Formula; Space group; Functional; Result; expt.
Zn2SiO4 phase IV; -; the study of doping limits (r²SCAN, against HSE06's band edges); "n-type pinning energy below the CBM -0.31 eV; p-type pinning energy relative to the VBM 1.19 eV"; -
rock-salt ZnS; Fm-3m; r2SCAN; mean atomic volume 16.2 Å^3/atom; ZnS (10-layer polytype, P63mc): volume 19.76 Å³/atom (diffraction)
PrPO4 (310); I41/amd, no. 141; r2SCAN; surface energy 0.86 J m⁻²; -
hexagonal ErInO3; -; r²SCAN+rVV10; "rigidity modulus 66 GPa; Young's modulus 176 GPa"; -
spinel CdAl2O4; Fd-3m; a hybrid's calculation of manganese's light (HSE06 ΔSCF on r²SCAN+U's structure, scaled to measurement); emission energy E_em of Mn²⁺ 2.4 eV; -
okayamalite (Ca2SiB2O7); -; an estimate of Ce³⁺'s light (r²SCAN+U ΔSCF and a learned potential's force constants); "estimated Stokes shift of the Ce³⁺ emission 0.10 eV; predicted full width at half maximum of each of the two Ce³⁺ emission sub-bands at 300 K 138 meV"; -
TaTe4; P4/ncc, no. 130; r2SCAN; "rigidity modulus 25 GPa; Young's modulus 61 GPa"; -
CaLa2TiO6 (111); P21/c, no. 14; r²SCAN+rVV10; surface energy 1.17 J m⁻²; -